DFT results

formula  space group  case  theory  remark  result  measured
CaHfO2F2  R3m  (11-20) surface, 3.7 Å film  HSE06@PBE  -  conduction band minimum below the vacuum level 1.28 eV  -
β-Si3N4  P63/m  (0001) surface, 7.3 Å film  PBE+D3  doubtful: it includes the strain energy of another functional's geometry  E_surf 2.93 J m⁻²  Si3N4 (phase not stated): mean surface energy = 1.8 J/m² (clean powder)
α-ZrSi  -  (100) face, 3.5 Å slab  DFT-PBE  doubtful: it includes the strain energy of another functional's geometry  E_surf 2.31 J m⁻²  -
ordered CrP₀.₅As₀.₅  Pmn2₁  (100) face, 7.8 Å slab  DFT-PBEsol  doubtful  N(E) within ~0.2 eV of EF 1.096 states/eV per atom  -
BiNbTe4  Imma  (110) surface, 5.7 Å film  SevenNet-l3i5+D3(BJ) (machine-learned potential)  -  E_surf 0.35 J m⁻²  -
Ti₄Nb₃Al₉  P4/mmm  Mn atom occupying a Ti lattice site (MnTi) (site 2 of 3), 1/8 substitution  DFT-PBEsol  -  unit-cell parameter a 5.580 Å; c 8.125 Å; mean dopant–neighbour distance over the 12 closest atoms 2.775 Å; relative change in volume per atom -0.882 %  -
ordered Zr₀.₅Ti₀.₅Si  Pmc2₁  (010) face, 5.1 Å slab  DFT (LDA)  -  WF 4.15 eV  -
NaLuO2  I41/amd  (001) surface, 5.0 Å film  PBE0@PBE  -  ionisation energy 6.32 eV  -
ordered AlAs₀.₅Sb₀.₅  Cm  -  HSE06@PBE  -  calculated band-gap energy 1.00 eV  -
SnMgO₂  P2₁/m  neutral vacant Sn site (VSn), 32-atom supercell  PBE0  -  calculated energy separation between the highest filled and lowest empty states 1.881 eV  -
ordered In₀.₅Ga₀.₅N  P3m1  neutral In-on-Ga antisite defect (InGa), 36-atom supercell  DFT-PBE  -  calculated largest energy gap near the Fermi level 0.353 eV; calculated energy separation between the highest filled and lowest empty states 0.353 eV  In0.5Ga0.5N (alloy, wurtzite, P63mc): band gap = 1.75 eV (film, 295 K, optical absorption)
Ba₂ZrSnO₆  Fm3̄m  neutral Sn-on-Zr antisite defect (SnZr), 40-site supercell, all Δμ = 0 relative to the elemental phases  DFT-PBEsol  doubtful: it includes the strain energy of another functional's geometry  formation energy 5.56 eV  -
ordered Al₀.₇₅In₀.₂₅Se  P1  -  PET-OMat-S+D3(BJ) (machine-learned potential)  -  highest zone-center phonon frequency of the computed cell 418.0 cm-1  -
Nb2AsP  Cm  -  DFT-PBE  -  minimum optical phonon frequency ω_min at the Γ point (imaginary modes negative) 138.1 cm-1  -
ScTaO₄  P1̄  (010) face, 15.3 Å slab  DFT-PBEsol  -  calculated band-gap energy 2.53 eV  -
Ge₂Si  P3m1  As atom occupying a Si lattice site (AsSi) (site 1 of 2), biaxially strained by +4.5% in the (0001) plane ({111} in cubic notation), substituted fraction 1/8  rSCAN  doubtful: it includes the strain energy of another functional's geometry  substitutional energy 0.11 eV  -